{"formula": "In2Ba3O5F2", "sg": "I4/mmm, No. 139", "xc": "HSE03", "calculated smallest direct gap [eV]": 4.184}
{"formula": "TiPbSb2", "sg": "R3m, No. 160", "case": "-3.6% strain applied along the [0001] axis", "xc": "vdW-DF-cx", "volume [Å³/atom]": 35.5}
{"formula": "hexagonal diamond elemental silicon", "xc": "LDA", "hole mass (harmonic mean over directions) [m_e]": 0.264, "expt.": "Si (phase not stated): hole mass = 0.16 m_e (smallest effective mass)"}
{"formula": "GeSi6C", "sg": "Cm", "xc": "PET-OMat-S (machine-learned potential)", "formation energy [eV/atom]": 0.15}
{"formula": "V2MoS6", "sg": "P42/mnm", "case": "at 15 GPa", "xc": "PET-OMAD-S (machine-learned potential)", "volume [Å³/atom]": 15.2}
{"formula": "AgNaN2O4", "sg": "Cm, No. 8", "xc": "PBE+D3(BJ)", "volume [Å³/atom]": 13.6, "expt.": "AgNaN2O4 (F222): volume = 14.32 Å³/atom (diffraction)"}
{"formula": "ZrSc2BaS4", "sg": "C2/m, No. 12", "case": "(001)-plane biaxial strain: +1.5%, cell clamped out of plane", "xc": "WC", "density of states within about 0.2 eV of the Fermi level [states/eV per atom]": 0.430}
{"formula": "VN (vanadium mononitride)", "sg": "P63/mmc, No. 194", "case": "ε_biax = -2% in the (0001) plane", "xc": "r²SCAN", "strain normal to the (0001) plane [%]": 0.922}
{"formula": "RuFeBr6", "case": "sheet, +1.6% biaxial strain in its plane", "xc": "PET-OMat-S (machine-learned potential)", "energy relative to the unstrained cell [meV/atom]": 0.099, "mean in-plane stress, positive in tension [N/m]": -0.104}
{"formula": "Nb3HfO8", "sg": "C2/m, No. 12", "xc": "LDA", "density of states within about 0.4 eV of the Fermi level [states/eV per atom]": 0.546}
{"formula": "Hf3Zr2N5", "sg": "C2/m", "case": "+4.5% biaxial strain in the (001) plane", "xc": "SevenNet-l3i5 (machine-learned potential)", "energy relative to the unstrained cell [meV/atom]": 62.65, "mean in-plane stress, positive in tension [GPa]": 17.36}
{"formula": "AlGa2In2As5", "sg": "R3m, No. 160", "case": "+1% strain applied along the [11-20] axis", "xc": "PET-OMat-S (machine-learned potential)", "volume [Å³/atom]": 26.2}
{"formula": "GaAlPAs", "sg": "Pmc21, No. 26", "case": "+2.4% [001]/[010] shear strain", "xc": "PET-MAD-S 1.6 (machine-learned potential)", "energy relative to the unstrained cell [meV/atom]": 1.278, "shear stress [GPa]": 0.825}
{"formula": "Ti6HfC7", "sg": "R-3m, No. 166", "case": "(0001)-plane biaxial strain: -4.5%, cell clamped out of plane", "xc": "PET-OMat-S (machine-learned potential)", "energy relative to the unstrained cell [meV/atom]": 86.93, "mean in-plane stress, positive in tension [GPa]": -32.54}
{"formula": "Sn2Co3Ni3", "sg": "Pmm2, No. 25", "xc": "PET-OMat-S (machine-learned potential)", "remark": "without LO-TO splitting", "highest zone-center phonon [cm-1]": 253}
{"formula": "low quartz (silicon dioxide)", "case": "ε_biax = -0.5% in the (0001) plane", "xc": "PBE", "volume [Å³/atom]": 13.3, "expt.": "unstrained SiO2 (P3121): volume = 12.58 Å³/atom (diffraction)"}
{"formula": "MgSiP2", "sg": "P3m1", "xc": "r²SCAN", "lowest optical phonon at the zone centre (negative if imaginary) [cm⁻¹]": 86.07}
{"formula": "MoPbBa2O6", "sg": "P4/mmm, No. 123", "xc": "PBE", "remark": "doubtful", "largest spin moment on one atom [μB]": 0.250}
{"formula": "WSSe", "sg": "P63mc", "case": "on the lattice of ReSSe", "xc": "rev-vdW-DF2", "calculated band gap [eV]": 0.85, "expt.": "WSSe (P3m1): optical gap = 1.89 eV (film, 1 layer, 4 K, reflectance contrast and photoluminescence)"}
{"formula": "MoSSe", "sg": "P-6m2", "case": "P-6m2 order with 35% unlike pairs", "xc": "PET-OMat-S+D3(BJ) (machine-learned potential)", "formation energy [eV/atom]": -0.84}
{"formula": "Li3AgH8N4", "sg": "I-4, No. 82", "case": "ε_biax = +1.5% in the (001) plane", "xc": "HSE06@PBE", "calculated band gap [eV]": 3.21}
{"formula": "BiBe2Br", "sg": "P3m1, No. 156", "xc": "LDA", "volume [Å³/atom]": 21.9}
{"formula": "Al4PAs3", "sg": "P3m1, No. 156", "xc": "GW (G0W0@PBE)", "calculated smallest direct gap [eV]": 2.483}
{"formula": "CrTiCN", "sg": "R3m, No. 160", "xc": "PET-OMat-S (machine-learned potential)", "remark": "not the ground state", "bulk modulus [GPa]": 217}